Simulation summary

- SnGe2 [C2/m], +2% biaxial strain in the (001) plane: GFN1-xTB (tight binding) mean atomic volume 27.2 Å3/atom
- hexagonal Nb₃Te₄ [P6₃/m, No. 176]: SevenNet-0 (machine-learned potential) mean atomic volume 26.5 Å3/atom; vs measured: volume = 25.69 Å³/atom (diffraction)
- BaMo6S8 [R-3], +1.6% biaxial strain in the (0001) plane: GGA-PBEsol mean atomic volume 19.4 Å3/atom; vs measured: unstrained BaMo6S8 (R-3): volume = 19.54 Å³/atom (177 K, diffraction)
- rocksalt gallium phosphide [Fm3̄m, No. 225]: SevenNet-l3i5 (machine-learned potential) mean atomic volume 16.6 Å3/atom; vs measured: GaP (F-43m): volume = 20.24 Å³/atom (diffraction)